DFT results

| Crystal | Space group | Case | Theory | Result | experiment |
|---|---|---|---|---|---|
| K$_2$Fe$_2$MoO$_5$ | C2, monoclinic | - | r2SCAN+U | V/N 12 Å³/atom | - |
| Cs$_2$HgNiBr$_6$ | P$\bar{6}$m2, hexagonal | - | DFT-r2SCAN | ΔH$_f$ -1.2 eV per atom | - |
| LiScBr2 | P63/mmc | - | DFT-r2SCAN | G 31.2 GPa; Young's modulus 75 GPa | - |
| Li$_3$CrH$_5$ | Cm, monoclinic | - | DFT-r2SCAN | V/N 9 Å³/atom | - |
| Sb2O5 | C2/c | - | DFT-PBE | ΔH$_f$ -1.2 eV per atom | formation enthalpy -232 kcal/mol (298 K) |
| SrFe$_2$AsP | I4mm, tetragonal | - | DFT-r2SCAN | V/N 19 Å³/atom | - |
| LiFe$_2$TiO$_6$ | P1, triclinic | - | r2SCAN+U | crystallographic density D$_x$ 4.40 g/cm3; decomposition energy ΔE$_d$ (compound minus competing phases) 71 meV/atom | - |
| Li2Ni3I2O12 | R-3 | - | DFT-r2SCAN | net magnetic moment μ 0.0 Bohr magnetons per atom | - |
| RbV$_2$HS$_2$ | P4/mmm, tetragonal | - | DFT-HSE06 | ΔH$_f$ -1.3 eV per atom | - |
| Ba2BC2N2(CN) | R3m | - | DFT-r2SCAN | net magnetic moment μ 0.0 Bohr magnetons per atom | - |
| BaCrSe$_3$ | P2$_1$/c, monoclinic | - | r2SCAN+rVV10 | ΔH$_f$ -1.4 eV per atom | - |
| Zr$_3$Fe$_4$Ge$_4$ | Immm, orthorhombic | double counting: fixed, kelvin: 600 | PBEsol+DMFT at 600 K with a fixed double counting, paramagnetic | DMFT spectral gap in the paramagnetic state 0.0 eV; DMFT mass enhancement 2.1; coefficient of the T-linear electronic heat capacity per formula unit in DMFT 81.7 mJ/(mol K²); DMFT long-time local moment along one axis in the paramagnetic state, maximum over sites 1.0 μB; max. local √⟨m_z²⟩ (DMFT) 2.01 μB | - |
| Ag$_2$HgSI$_2$ | Cmc2$_1$, orthorhombic | - | DFT-r2SCAN | ΔH$_f$ -0.3 eV per atom | - |
| Ca$_2$CoTcO$_5$ | Pnma, orthorhombic | double counting: following, kelvin: 600 | PBEsol+DMFT at 600 K, paramagnetic | DMFT spectral gap in the paramagnetic state 1.4 eV; DMFT long-time local moment along one axis in the paramagnetic state, maximum over sites 2.8 μB; max. local √⟨m_z²⟩ (DMFT) 2.86 μB | - |
| PbSb$_2$Te$_4$ | R$\bar{3}$m, rhombohedral | - | r2SCAN+rVV10 | net magnetic moment μ 0.0 Bohr magnetons per atom | - |
| Ba$_2$YbReO$_6$ | Fm$\bar{3}$m, cubic | - | DFT-r2SCAN | V/N 15 Å³/atom | - |
| BaZnI$_4$ | I4$_1$/a, tetragonal | - | HSEsol | net magnetic moment μ 0.0 Bohr magnetons per atom | - |
| CsS$_2$O$_6$F | P1, triclinic | - | DFT-HSE06 | calculated direct band gap 6.90 eV; crystallographic density D$_x$ 2.27 g/cm3 | - |
| perovskite praseodymium cobaltite | Pnma, orthorhombic | - | DFT-PBE | V/N 11 Å³/atom | volume 10.89 Å³/atom (diffraction) |
| BaCrO$_2$ | Cmcm, orthorhombic | - | DFT-r2SCAN | V/N 17 Å³/atom | - |
| RbAg2NbS4 | P1 | - | r2SCAN+rVV10 | net magnetic moment μ 0.0 Bohr magnetons per atom | - |
| LiMnVF6 | P-31c | - | DFT-PBE | crystallographic density D$_x$ 3.55 g/cm3; cohesive energy of the solid 4.69 eV per atom | LiMnVF6 (trigonal, LiMnGaF6 type, P321): density 3.705 g/cm³ (X-ray density) |
| ThIr | Pnma | - | DFT-r2SCAN | V/N 24 Å³/atom | - |
| LiNiRhAs | P4/nmm, tetragonal | - | DFT-r2SCAN | ΔH$_f$ -0.4 eV per atom | - |